First-principles data

Crystal  Space group  System  Method  Remark  Result  expt.
Sc3Al2N5  R-3m, No. 166  -  DFT (PBE)  -  calculated direct band gap 1.518 eV  -
Ni4Cu3In7  P3m1, No. 156  -  DFT (PBEsol)  doubtful  cell length a 3.478 Å; c-axis length 25.46 Å; crystal density 7.650 g cm⁻³; mean nearest-neighbour distance 2.652 Å  -
SiGeO4  P21  -  DFT (PBE)  -  me* 0.54 m_e  -
Pb2TiRuO6  I4/m, No. 87  -1.6% strain applied along the [001] axis  hybrid DFT (HSE06)  -  largest atomic spin magnetic moment 1.139 μB  -
defect chalcopyrite zinc indium selenide  -  (001) in-plane biaxial strain of +2.25%, no out-of-plane cell relaxation  DFT (PBEsol)  doubtful  static k value 11.5  -
TaMoSe4  P-6m2, No. 187  -2.25% biaxial strain parallel to (0001)  PBE+D3(BJ)  -  cell length a 3.278 Å; c-axis length 12.76 Å; crystal density 8.293 g cm⁻³; mean nearest-neighbour distance 2.547 Å; smallest first-neighbour distance of tantalum 2.568 Å; maximum first-shell bond length around tantalum 2.568 Å  -
NbMoS3Se  -  isolated sheet, uniaxially strained by +1.5% along a shortest lattice vector, transverse dimensions unchanged  rev-vdW-DF2  -  density of states N(E) averaged over approximately EF ± 0.2 eV 0.460 states/eV per atom  -
CdHgH3F  Amm2, No. 38  -  PBE+D3(BJ)  -  formation energy -0.18 eV atom⁻¹  -
MoSSe  -  sheet  SevenNet-0 (machine-learned potential)  -  in-plane ⟨Y2D⟩ 71.15 N/m  -
H2InTiO4  Pm, No. 6  at the lattice parameters of H2InCrO4  DFT (PBE)  -  calculated E_gap 0.00 eV  -
SnGeS3Se  P1  -  rSCAN  -  formation energy -0.40 eV atom⁻¹  -
HfTiS4  P2/m, No. 10  -  SevenNet-0+D3(BJ) (machine-learned potential)  -  softest optical mode frequency at q = 0 (negative if unstable) 82.89 cm-1  -
fcc nickel  -  -  DFT (PBEsol)  -  largest atomic spin magnetic moment 0.616 μB; polycrystalline transverse sound velocity 3.357 km/s; Debye temperature derived from elastic moduli 511.9 K  ordered moment = 0.62 μB (for Ni, neutron scattering), transverse speed of sound = 3105 m/s (fcc, polycrystal), Debye temperature = 472 K (fcc, 0 K, from elastic constants)
In8TeSSe6  R3m  -  PET-OMat-S+D3(BJ) (machine-learned potential)  -  volume per atom 29.7 Å3/atom  -
FeTaS4  Cmmm  -  SevenNet-l3i5 (machine-learned potential)  -  volume per atom 17.6 Å3/atom  -
HfWO5  Pmc21, No. 26  -  DFT (r2SCAN)  doubtful: it includes the strain energy of another functional's geometry  formation energy -2.65 eV atom⁻¹  -